Simulation summary

Task: estimate the r2SCAN result for Ni2Si in Cmcm.
Answer: density of states at the Fermi energy 0.55 per eV per atom

Q: What does r2SCAN give for ScCu₂Ga intermetallic in P6₃/mmc, No. 194?
A: The scandium 3d occupation number per atom is 1.9, the occupied Sc 3d band centre relative to EF is -2.18 eV, the copper 3d occupation number per atom is 9.7, the occupied Cu 3d band centre relative to EF is -3.54 eV, the gallium 4s occupation number per atom is 1.3 and the occupied Ga 4s band centre relative to EF is -6.92 eV.

In experiments on YCu (Pnma), the Debye temperature is 260 K (calorimetric, calorimetry 2-80 K).
Task: estimate the r2SCAN result for B27 YCu (remark: metallic, and in good metals electrons carry most of the heat).
Answer: K/G 2.90, P-wave velocity VP 4.22 km/s, sound velocity vT (shear mode) 2.05 km/s, vm 2.31 km/s, θ_Debye 247 K and amorphous limit of the lattice thermal conductivity 0.60 W/(m·K)

Task: estimate the HSE06 result for rubidium potassium silver antimonide (RbKAgSb) in P2₁/m, No. 11.
Answer: theoretical smallest direct band-gap energy Eg,dir 1.82 eV, bandgap calculated with spin–orbit coupling (SOC) 1.66 eV and theoretical direct band gap with SOC 1.79 eV

Task: estimate the r2SCAN+rVV10 result for C₂₈H₃₄CuN₄O₆ in P1̄, No. 2.
Answer: ΔE to next VB (same spin) 0.36 eV and energy distance to the opposite-spin VBM 0.29 eV

Q: What does r2SCAN give for Sc₄CoRu intermetallic in I422, No. 97?
A: The ΔHf is -0.3 eV per atom.

Q: What does r2SCAN give for Sc₃SiN in P4/mbm, No. 127?
A: The L* is 68, the color coordinate a* is 0.00, the CIELAB b* is -1 and the C*ab is 1.

Q: What does r2SCAN give for PdCu2Zn in I-4m2?
A: The ε2 at 3 eV excluding the intraband (Drude) term is 7.9 and the ε2 at 5 eV excluding the intraband (Drude) term is 6.0.

As measured, PbIn2S4 (monoclinic) has a density of 5.5 g/cm³.
Task: estimate the r2SCAN result for PbIn2S4 in Pnma.
Answer: G-modulus 28.3 GPa, Young's modulus E 74.0 GPa, Poisson ratio 0.31, density 5.93 g/cc, hydrostatic bulk modulus 60.1 GPa and universal anisotropy index A^U 0.40

Task: estimate the r2SCAN result for Ca₅PdPt₄ intermetallic in P4/mmm, No. 123.
Answer: volume-specific absorption cross-section σ_abs/V of a small sphere in H₂O (400–700 nm) 31 μm²/μm³ and volume-specific absorption cross-section σ_abs/V of a small sphere in H₂O (700–1350 nm) 3.1 μm²/μm³

Q: What does r2SCAN give for potassium barium plutonium oxide (K₂BaPu₂O₇) in I4/mmm, No. 139?
A: The total magnetic moment per atom is 0.0 μ_B/atom.

Task: estimate the r2SCAN shifted to the HSE06 gap with spin–orbit coupling result for SbTeAt in P3m1, No. 156.
Answer: theoretical excess of the optical onset over the energy gap 0.03 eV, photon energy at which the direct absorption coefficient reaches 10 μm⁻¹ 1.00 eV, α at 589 nm (direct transitions only) 52 per μm and ideal solar cell efficiency for a 0.5 μm thick absorber with direct absorption only 8.7 %